* AlB2-type yttrium diboride [No. 191], neutral oxygen interstitial (O_i), 24-atom simulation cell: r2SCAN+rVV10 density of states within about 0.4 eV of the Fermi energy 0.254 states/eV per atom
* InBaBO3F2 [No. 190], silicon replacing boron (SiB), 1 of 6 replaced: SevenNet-0 (machine-learned potential) energy of substitution -0.36 eV
* ordered NbS0.5Se1.5 [No. 156]: LDA (remark: doubtful) density of states within about 0.4 eV of the Fermi energy 0.713 states/eV per atom
* ordered GaTe0.5Se0.5 [No. 156], two-dimensional (2D) nanosheet, 2 layers thick: HSE06@PBE calculated lowest direct bandgap 1.640 eV; vs expt.: GaTe0.5Se0.5 (alloy, monoclinic, C2/m): band gap 1.8 eV (nanostructure, photoluminescence)
* zinc blende cadmium selenide [No. 216]: PBEsol V/N 28.3 Å3/atom; vs expt.: CdSe (P63mc): volume 28.05 Å³/atom (diffraction)
* NbS2 (niobium disulfide) [No. 8]: rev-vdW-DF2 calculated bandgap energy 0.00 eV; vs expt.: NbS2 (phase not stated): band gap 0 eV (a metal, no gap)
* FeVSb [No. 216]: r2SCAN modulus of rigidity (Hill average) 68.49 GPa, E_Hill 181.8 GPa, C11 314.5 GPa, C12 105.4 GPa, C44 51.28 GPa, νH 0.327
* ScTaO4 [P-1], (010) surface, 15.3 Å film: revTPSS IP 3.49 eV
* Li2AgIn2 [R3m]: r2SCAN density of states within about 0.4 eV of the Fermi energy 0.208 states/eV per atom
* ordered Ga0.2Al0.8P [No. 82], (100) facet, film 8.7 angstroms in thickness: PBEsol+D3(BJ) (remark: doubtful: it includes the strain energy of another functional's geometry) specific surface energy 1.77 J/m^2
* NiGe (nickel germanide) [No. 59], (010) facet, film 6.7 angstroms in thickness: PBE density of states within about 0.2 eV of the Fermi energy 0.394 states/eV per atom
* ordered Cd0.5Hg0.5Te [No. 156], (11-20) facet, film 4.6 angstroms in thickness: PBEsol specific surface energy 0.17 J/m^2
* Sn3Se2Te [No. 71], (100) facet, film 6.5 angstroms in thickness: PBE calculated bandgap energy 0.00 eV
* AgSe3 [No. 229]: MACE-MPA-0 (machine-learned potential) bulk modulus B0 61 GPa
* Cd3ZnSe4 [Cm]: PET-OMAD-S+D3(BJ) (machine-learned potential) enthalpy of formation -0.50 eV per atom
* MnAl2O4 spinel [Fd-3m], neutral Mn vacancy, 28-atom cell: PBE (remark: doubtful: the moment doesn't fit the electron count, so bands are partly filled on this k-mesh) total magnetization of the cell 5.255 μB, largest single-site spin moment (m_max) 3.636 μB
* TaSe2 [P63/mmc], sheet, 3 layers: LDA work function φ 5.51 eV; vs expt.: TaSe2 (P63/mmc): work function 5.5 eV (film, 4 layers, in-situ ultraviolet photoemission)
* Ge4S2SeTe [No. 6], nitrogen replacing sulfur (NS) (site 2 of 2), dopant: N, 12.5%: r2SCAN+rVV10 unit-cell edge length a 4.535 Å, cell length b 3.732 Å, c-axis lattice parameter 10.99 Å, average of the 3 shortest interatomic distances from the doping site 1.922 Å, volume change per atom -2.176 %
* InP (indium phosphide), (110) facet, film 4.2 angstroms in thickness: PBEsol IP 5.38 eV; vs expt.: ionisation energy 5.69 eV ((110) face, photothreshold)
* SnBiSbTe4, neutral Te vacancy (next to 3 Bi and 3 Sn) in a sheet, 28-atom cell: PBE (remark: doubtful) IP 4.49 eV
* Sr2HfPbO6 [P4/mmm]: MACE-MPA-0 (machine-learned potential) V/N 14.9 Å3/atom
* monoclinic InGaO3 [C2/m], (100) surface, 6.5 Å film: PBE electron affinity 4.90 eV
* WHfC [No. 156], neutral vacant carbon site (VC), 27-atom simulation cell: PBEsol density of states within about 0.4 eV of the Fermi energy 0.512 states/eV per atom
* Rh2ThSi2 [No. 139], (100) facet, film 4.1 angstroms in thickness: PBEsol density of states within about 0.2 eV of the Fermi energy 0.886 states/eV per atom